DFT results

revPBE+D3 run on hexagonal lanthanum trichloride (P6_3/m) finished: cell volume per atom = 27 Å³ per atom
DFT-PBEsol run on CaNb2O6 (calcium metaniobate) (P4_2/mnm), ε_biax = -3.6% in the (001) plane finished: cell volume per atom = 12 Å³ per atom [experimental value: unstrained CaNb2O6 (Pbcn): volume = 12.41 Å³/atom (diffraction)]
non-SCC DFTB (tight binding) run on beta-trisilicon tetranitride, under an applied pressure of 8 GPa finished: cell volume per atom = 10 Å³ per atom [experimental value: Si3N4 (P63/m) at ambient pressure: volume = 10.39 Å³/atom (150 K, diffraction)]
PBE+D3(BJ) run on rhombohedral indium(II) selenide, +1.6% [11-20] uniaxial strain finished: cell volume per atom = 29 Å³ per atom
GFN1-xTB (tight binding) run on AlB7N8 (Pmm2), under an applied pressure of 3 GPa finished: cell volume per atom = 9 Å³ per atom
CHGNet 0.3.0 (machine-learned potential) run on spinel zinc rhodate finished: cell volume per atom = 12 Å³ per atom [experimental value: volume = 11.12 Å³/atom (diffraction)]
PET-MAD-S 1.6 (machine-learned potential) run on Nb3AsP2 (Cm), ε_biax = +4.5% in the (001) plane finished: cell volume per atom = 17 Å³ per atom
DFT (r2SCAN) run on skutterudite IrP3 (Im-3) finished: cell volume per atom = 16 Å³ per atom
PET-OMat-S (machine-learned potential) run on KNaLi2Se2 (P4mm), ε_biax = -1% in the (001) plane finished: cell volume per atom = 23 Å³ per atom
rev-vdW-DF2 run on Ga4TeSe3 (P3m1) finished: cell volume per atom = 26 Å³ per atom
DFT (LDA) run on NbMoS3Se (P3m1), under an applied pressure of 1.5 GPa finished: cell volume per atom = 18 Å³ per atom
PET-OMat-S (machine-learned potential) run on SnSiGe2 (P3m1), -3% [11-20] uniaxial strain finished: cell volume per atom = 26 Å³ per atom
MACE-MPA-0 (machine-learned potential) run on Cr5Te8 (C2/m), ε_biax = -1% in the (001) plane (remark: doubtful: it relaxed to a cell whose proportions differ from the given one's by over 8%) finished: cell volume per atom = 25 Å³ per atom
PET-OMat-S (machine-learned potential) run on HfNb2TiC4 (R3m) finished: cell volume per atom = 11 Å³ per atom
DFT-PBE run on TmNiB4 (Pbam) finished: cell volume per atom = 9 Å³ per atom
DFT-PBE run on ThCr2Si2-type LaCo2P2, alternating spin-up and spin-down (100) planes finished: cell volume per atom = 16 Å³ per atom
DFT (LDA) run on wurtzite magnesium telluride, +2% [1-100] uniaxial strain finished: cell volume per atom = 33 Å³ per atom [experimental value: unstrained MgTe (P63mc): volume = 33.00 Å³/atom (diffraction)]
DFT (r2SCAN) run on PbZnTe2 (R-3m) finished: cell volume per atom = 29 Å³ per atom
PET-OMAD-S (machine-learned potential) run on Zr3Mo3Si2 (R32), ε_biax = -1% in the (0001) plane finished: cell volume per atom = 16 Å³ per atom
PBE+D3(BJ) run on W2S3Se (Cm) finished: cell volume per atom = 18 Å³ per atom
r2SCAN+D3(BJ) run on In2Ga2Se3Te (P3m1) finished: cell volume per atom = 29 Å³ per atom
LDA+U run on HfSiO4 (hafnium(IV) silicate) (P6_3mc) finished: cell volume per atom = 23 Å³ per atom [experimental value: HfSiO4 (I41/amd): volume = 10.73 Å³/atom (diffraction)]
CHGNet 0.3.0 (machine-learned potential) run on SrSnTi2O6 (P4/mmm), at 4 GPa finished: cell volume per atom = 12 Å³ per atom
DFT (r2SCAN) run on alpha-elemental iron finished: cell volume per atom = 12 Å³ per atom [experimental value: volume = 11.73 Å³/atom (diffraction)]
PET-MAD-S 1.6 (machine-learned potential) run on cuprite-type disilver oxide finished: cell volume per atom = 18 Å³ per atom [experimental value: volume = 17.98 Å³/atom (diffraction)]
DFT-PBEsol run on Sc3YIn2Ga3N9 (P31m) finished: cell volume per atom = 11 Å³ per atom
DFT-PBE run on WCoSi2 (P4/mmm) finished: cell volume per atom = 13 Å³ per atom
LDA+U run on Na2FeO3 (Cmc21), -0.5% biaxial strain in the (001) plane finished: cell volume per atom = 13 Å³ per atom
DFT-PBEsol run on Ge3SnTi2O9 (P4/mmm) finished: cell volume per atom = 12 Å³ per atom
PBE+U run on Gd4Cu5P7 (I-42m) finished: cell volume per atom = 17 Å³ per atom
DFT-PBE run on SrBiCuO3 (Cmcm) finished: cell volume per atom = 16 Å³ per atom
PET-OMat-S (machine-learned potential) run on RuMn3Se8 (R-3) finished: cell volume per atom = 17 Å³ per atom